Compound, Space group, Case, Method, Volume [Å³ per atom], measured
lithium metatantalate, Pnma, pressure: 6 GPa, r²SCAN, 9.2, LiTaO3 (R3c) at ambient pressure: volume = 10.56 Å³/atom (diffraction)
zirconium dodecaboride, Fm3̄m, (111)-plane biaxial strain: -1.2%, CHGNet 0.3.0 (machine-learned potential), 7.7, "unstrained ZrB12 (Fm-3m): volume = 7.81 Å³/atom (140 K, diffraction)"
In₂CuGeO₅, P3m1, -, rev-vdW-DF2, 12.6, -
LaTlInYSe₄, P2/m, -, PET-MAD-S 1.6 (machine-learned potential), 30.5, -
BaBi₂, P2₁/m, -, r2SCAN+SOC, 38.5, -
Y₂ZrIr₃, P4/mmm, (001)-plane biaxial strain: +2%, PET-MAD-S 1.6 (machine-learned potential), 19.6, -
TiTaRu2Al4, P4mm, -, r2SCAN-L, 15.6, -
Y₂MnZrS₆, R3, (101̄0)-plane biaxial strain: +1.6%, r²SCAN, 23.3, -
CoAgBi₆, R3̄, -, r²SCAN, 27.9, -
Na₂AsGeH, P2₁/m, -, r2SCAN+rVV10, 19.6, -
Tl2MnGeTe4, I-42m, -, HSE06, 32.3, "volume = 30.70 Å³/atom (175 K, diffraction)"
FrCs₃H₄O₄, P1, "50% unlike-species pairs, P1 ordering", r²SCAN, 18.9, -
Ge₄SPoTe₂, Fmm2, -, GGA-PBEsol, 25.6, -
InAl₅P₆, C222, (001)-plane biaxial strain: -1.5%, r²SCAN, 20.9, -
Pb₃HgTe₄, C2/c, "42% unlike-species pairs, P1 ordering", GFN1-xTB (tight binding), 29.4, -
C₃₄H₁₆, P2₁/c, (001)-plane biaxial strain: -0.75%, rVV10, 9.0, "unstrained C34H16 (P21/c): volume = 9.23 Å³/atom (100 K, diffraction)"
CeIrAl₄Ge₂, P4/mmm, -, GGA-PBEsol, 18.1, -
Ga₄Al₄AsPSb₆, Cm, pressure: 3 GPa, PET-OMat-S (machine-learned potential), 26.8, -
Hg₃S₂Se, P6₃mc, (0001)-plane biaxial strain: +3%, MS0, 28.1, -
LiNbRhGa, F-43m, -, MS0, 14.0, -
Ta₈Hg, I4/mmm, +1.6% uniaxial deformation along [110], PET-MAD-S 1.6 (machine-learned potential), 18.3, -
Ta₂CN, I4₁/amd, -, GGA-PBEsol, 10.8, -
Sn3Se4, C2/m, -, r²SCAN, 28.0, -
GdSn₃, P4/mmm, -1% uniaxial deformation along [110], GGA-PBEsol, 25.0, unstrained GdSn3 (Pm-3m): volume = 25.46 Å³/atom (diffraction)
PtNiF₂, R3̄m, -, rev-vdW-DF2, 14.2, -
Ga2GeS5, Cmcm, -, r²SCAN, 25.5, -
Hf2Zr2C3O, R-3m, at 15 GPa, vdW-DF-cx, 11.7, -
UGeS, P4/nmm, -, HSEsol, 20.0, volume = 20.11 Å³/atom (diffraction)
RhCo5, P-62m, -, PET-OMat-S (machine-learned potential), 11.5, -
wolframite-type nickel(II) molybdate, -, (001)-plane biaxial strain: -2%, r²SCAN, 10.2, -
Ta₅Ga₆, Cmmm, -, GGA-PBEsol, 16.1, -
PbSn₂Mg₂Te₅, I4mm, +1% uniaxial deformation along [110], MACE-MPA-0 (machine-learned potential), 31.5, -